Rb2SrSnIBr5 [No. 47], under 2 GPa; GGA-PBEsol; cell volume per atom: 37.9 Å^3/atom
SnSi4Ge5 [Imm2]; MACE-MPA-0 (machine-learned potential) (remark: without LO-TO splitting); highest Γ-point phonon frequency: 308 cm^-1
PtPdGeSi [No. 9]; r2SCAN meta-GGA (remark: doubtful: it includes the strain energy of another functional's geometry); formation enthalpy: -0.54 eV atom⁻¹
CuO [P42/mmc], +3% biaxial strain in the (001) plane, other dimensions held; MACE-MPA-0 (machine-learned potential); ΔE vs. the undeformed cell: 14.94 meV atom⁻¹; average in-plane stress (σ_xx + σ_yy)/2 (tensile > 0): 6.818 GPa
Ge2N2O [Cmc21]; r2SCAN meta-GGA; cell volume per atom: 14.0 Å^3/atom [measured: volume = 13.68 Å³/atom (diffraction)]
rock-salt lanthanum antimonide [No. 225]; PET-OMAD-S (machine-learned potential); cell volume per atom: 34.1 Å^3/atom [measured: volume = 33.93 Å³/atom (diffraction)]
VPtTe4 [P2/m], -1.6% uniaxial strain along [100]; PBE+D3(BJ); magnetization M: 0.28 Bohr magnetons per atom
NbMoCSi [No. 31]; AM05; cell volume per atom: 12.9 Å^3/atom
NaRhO2 [No. 166], at the lattice parameters of AgRhO2; GGA-PBEsol; avg. NN distance r_NN: 2.047 angstrom; average distance from the Na site to its 2 nearest neighbors: 2.104 angstrom
BaCaZr2O6 [No. 38]; r2SCAN meta-GGA; effective mass of electrons: 0.76 m₀
Ni3Cu3Sn2 [No. 38], -3% equibiaxial strain in (001); GGA-PBE; cell volume per atom: 13.4 Å^3/atom
ordered ReS1.25Se0.75 [No. 156]; PBE+D3(BJ); DOS within ~0.4 eV of E_F: 0.714 states/eV per atom